Simulation summary

Calculations on NaLaTi2O6 (sodium lanthanum titanate) (P4/mmm) with r2SCAN yield an average volume per atom of 11.7 Å3/atom.
Calculations on ordered SnSe1.5S0.5 (R-3m) with LDA yield an average volume per atom of 24.8 Å3/atom.
With PET-MAD-S 1.6 (machine-learned potential), we obtain for anti-CdCl2-type caesium oxide (R-3m) ((0001)-plane biaxial strain: -2.25%) (remark: doubtful: it relaxed to a cell whose proportions differ from the given one's by over 8%) an average volume per atom of 32.5 Å3/atom. Measurements on unstrained Cs2O (R-3m) find a volume of 33.10 Å³/atom (diffraction).
Calculations on SnPd4Te5Se5 (P3m1) (-0.75% uniaxial strain along [1-100]) with r2SCAN+rVV10 yield an average volume per atom of 23.2 Å3/atom.
With PBE, we obtain for manganese titanate-II an average volume per atom of 10.9 Å3/atom. Measurements on MnTiO3 (R-3) find a volume of 10.89 Å³/atom (diffraction).
With LDA, we obtain for intermetallic CoNiAl2 (P4/mmm) (pressurized to 8 GPa) an average volume per atom of 10.7 Å3/atom.
Calculations on fluorite-type platinum dialuminide (Fm-3m) with EAM (force field) yield an average volume per atom of 16.9 Å3/atom. Experimentally, PtAl2 (Fm-3m) has a volume of 17.20 Å³/atom (diffraction).
With PBEsol, we obtain for TaRuCN (P-6) an average volume per atom of 11.0 Å3/atom.
Calculations on Al3NPAs (P3m1) (uniaxial strain ε = -2.4% along [0001]) with r2SCAN+D4 yield an average volume per atom of 17.2 Å3/atom.
Calculations on wurtzite magnesium telluride with PBEsol yield an average volume per atom of 33.4 Å3/atom. In the lab, it shows a volume of 32.42 Å³/atom (diffraction).
Calculations on intermetallic TiNiAl (Amm2) (uniaxial strain ε = +3% along [010]) with PET-OMat-S (machine-learned potential) yield an average volume per atom of 14.3 Å3/atom.
With PBEsol, we obtain for intermetallic Ni2CuSn (Pmm2) an average volume per atom of 12.8 Å3/atom. Measurements on Ni2CuSn (Fm-3m) find a volume of 13.05 Å³/atom (diffraction).
With MACE-MPA-0 (machine-learned potential), we obtain for intermetallic YGa2 (P6/mmm) an average volume per atom of 21.2 Å3/atom. In the lab, it shows a volume of 21.10 Å³/atom (diffraction).
Calculations on TaSbO5 (I4mm) with PBE yield an average volume per atom of 18.9 Å3/atom.
With PET-MAD-S 1.6+D3(BJ) (machine-learned potential), we obtain for CaPbHfTiO6 (I-4) ((110)-plane biaxial strain: +2%) an average volume per atom of 12.7 Å3/atom.
With r2SCAN, we obtain for SnCaHf2O6 (tin calcium hafnium oxide) (Amm2) an average volume per atom of 14.1 Å3/atom.
With PET-OMAD-S (machine-learned potential), we obtain for ordered Hf1.5Ti1.5C2 (P3m1) (pressurized to 4 GPa) an average volume per atom of 13.3 Å3/atom.
With PBE, we obtain for Co6HfZr2Si6 (C2/m) (+0.75% uniaxial strain along [100]) an average volume per atom of 13.5 Å3/atom.
With PBEsol, we obtain for Ag2CoSn (Pm) (spins alternating (010) planes) an average volume per atom of 16.4 Å3/atom.
With PET-OMAD-S (machine-learned potential), we obtain for PbSbAsO6 (P312) ((0001)-plane biaxial strain: +2.4%) an average volume per atom of 14.2 Å3/atom.
Calculations on cubic gallium phosphide (uniaxial strain ε = -2% along [110]) with GFN1-xTB (tight binding) yield an average volume per atom of 22.3 Å3/atom. In experiments on unstrained GaP (F-43m), the volume is 20.24 Å³/atom (diffraction).
Calculations on PtAuSn8 (C222) (-2.4% biaxial strain in the (010) plane) with PBE yield an average volume per atom of 25.0 Å3/atom.
With PBE, we obtain for Ge3N4 (I-43d) an average volume per atom of 11.7 Å3/atom.
With MACE-MPA-0+D3(BJ) (machine-learned potential), we obtain for HAlO2 (Pmn21) an average volume per atom of 7.1 Å3/atom. Measurements on it find a volume of 7.05 Å³/atom (diffraction).
With rev-vdW-DF2, we obtain for TiSSe (P3m1) an average volume per atom of 20.4 Å3/atom.
Calculations on LuAl3O6 (lutetium aluminum oxide) (R3) with PBEsol yield an average volume per atom of 9.5 Å3/atom.
With PET-OMat-S (machine-learned potential), we obtain for HfZr3O8 (I-42m) (+0.5% uniaxial strain along [110]) an average volume per atom of 11.5 Å3/atom.
Calculations on ordered Hf0.5Ti0.5Si (P21/m) ((001)-plane biaxial strain: +0.8%) with PBEsol yield an average volume per atom of 15.8 Å3/atom.
Calculations on CuO (cupric oxide) (P63mc) with MACE-MPA-0 (machine-learned potential) yield an average volume per atom of 11.5 Å3/atom. Experimentally, CuO (C2/c) has a volume of 9.85 Å³/atom (diffraction).
With MACE-MPA-0 (machine-learned potential), we obtain for Sr2PdO3 (strontium palladium oxide) (Immm) ((100)-plane biaxial strain: -0.75%) an average volume per atom of 15.5 Å3/atom. In the lab, unstrained Sr2PdO3 (Immm) shows a volume of 15.10 Å³/atom (diffraction).
Calculations on intermetallic MnPd (P-6m2) with SevenNet-l3i5 (machine-learned potential) (remark: not the ground state) yield an average volume per atom of 13.3 Å3/atom. Experiment gives MnPd (P4/mmm) a volume of 14.84 Å³/atom (diffraction).
Calculations on GeSb (germanium antimonide) (P4/mmm) with MACE-MPA-0 (machine-learned potential) yield an average volume per atom of 25.4 Å3/atom.